Simulation summary

In2Ga2AlAs5 (Imm2); AM05 (remark: doubtful: it includes the strain energy of another functional's geometry); formation energy per atom -0.28 eV atom⁻¹
TlAgS (P-6m2); MS0; formation energy per atom -0.16 eV atom⁻¹; vs experimental value: TlAgS (Pnma): formation enthalpy -72.91 kJ/mol (298 K, EMF)
La2YLuO6 (P21/c); PBEsol; formation energy per atom -3.54 eV atom⁻¹
ScLiSSe (R3m); LAK (remark: doubtful: it includes the strain energy of another functional's geometry); formation energy per atom -1.86 eV atom⁻¹
CuRh2Al (Fm-3m); HSE06; formation energy per atom -0.68 eV atom⁻¹
ZrPt2S2Se4 (C2/m); r²SCAN+rVV10; formation energy per atom -0.78 eV atom⁻¹
SbScSe2Te (Cm); rVV10; formation energy per atom -0.87 eV atom⁻¹
NbRh2Al (P4/mmm); PBEsol; formation energy per atom -0.78 eV atom⁻¹
ordered Mg0.8Zn0.2S (R3m); vdW-DF2; formation energy per atom -1.61 eV atom⁻¹
TlScF6 (R-3); rMS-RPBEl (remark: doubtful: it includes the strain energy of another functional's geometry); formation energy per atom -2.67 eV atom⁻¹
PbSi3CGe3 (Pmm2); MACE-MPA-0 (machine-learned potential); formation energy per atom 0.30 eV atom⁻¹
SrCaNI (R3m); r2SCAN; formation energy per atom -1.40 eV atom⁻¹
Li2TaNbO4 (P-6m2), (1,1) superlattice; RPA@r²SCAN (remark: doubtful: it includes the strain energy of another functional's geometry); formation energy per atom -2.57 eV atom⁻¹
TiWCAs (P-6m2); r2SCAN; formation energy per atom -0.55 eV atom⁻¹
AuGeAs (R3m); PBEsol; formation energy per atom 0.07 eV atom⁻¹
YPdAs (P63mc); LDA; formation energy per atom -1.24 eV atom⁻¹